Computed values

r2SCAN+rVV10 run on tin carbide SnC₃ (P6̄m2, hexagonal) finished: average volume per atom = 16 Å3/atom
LDA run on Al₄In₂NSb₅ (P3m1, trigonal) finished: average volume per atom = 27 Å3/atom
GGA-PBEsol run on barium scandium oxide Ba₃Sc₂O₆ (I4/mmm, tetragonal) finished: average volume per atom = 16 Å3/atom
MS2 run on β-SiC, -1% biaxial strain in the (001) plane finished: average volume per atom = 10 Å3/atom [measured: unstrained SiC (F-43m): volume = 10.35 Å³/atom (diffraction)]